First-principles data

AsS [Fm-3m] by PBEsol+D3 → average DOS within approximately ±0.2 eV of the Fermi level 0.628 states/eV per atom, average Fermi velocity 11.70 10⁵ m/s
CH2ClI [Pna21, no. 33], -1% biaxial strain in the (001) plane by PET-OMat-S+D3(BJ) (machine-learned potential) → cell volume per atom 19.1 Å^3/atom [observed: unstrained CH2ClI (Pna21): volume = 20.71 Å³/atom (180 K, diffraction)]
NiCu2 [Cmcm, no. 63] by r2SCAN-L → cell volume per atom 11.4 Å^3/atom
KNaUCl6 [Cm, no. 8] by MACE-MPA-0 (machine-learned potential) (remark: without LO-TO splitting) → maximum zone-center phonon frequency (no LO-TO splitting) 263 1/cm
Y3Ta2N5O2 [I4/mmm, no. 139], at 5 GPa by GGA-PBEsol → cell volume per atom 12.8 Å^3/atom
ScTa2Ga4 [I4/mmm, no. 139] by MACE-MPA-0 (machine-learned potential) → softest optical mode frequency at q = 0 (negative if unstable) 48.93 1/cm
EuMgAl3 [I-4m2, no. 119] by HISS → K0 52 GPa
NaBaTiBiO6 [F-43m, no. 216], +1% biaxial strain in the (001) plane by GGA-PBEsol (remark: doubtful) → hole effective mass (harmonic mean over directions) 1.291 m0